Computed values

1. LaAlO3 in Imma, +2% uniaxial strain along [001]: DFT-PBEsol average volume per atom 11 Å³/atom; vs lab value: unstrained LaAlO3 (Pm-3m): volume = 11.11 Å³/atom (diffraction)
2. MoFeNi2 in P4/mmm: DFT-PBE density of states within about 0.2 eV of the Fermi energy 0.862 states/eV per atom, maximum local spin moment 2.653 μ_B
3. rhombohedral MgNiO2 in R-3m: PW91 net spin moment 0.0 μ_B/atom
4. rhombohedral K4CdP2 in R-3m, +1.6% uniaxial strain along [11-20], other dimensions held: DFT-PBEsol (remark: doubtful) mh* (harmonic average over directions) 2.185 mₑ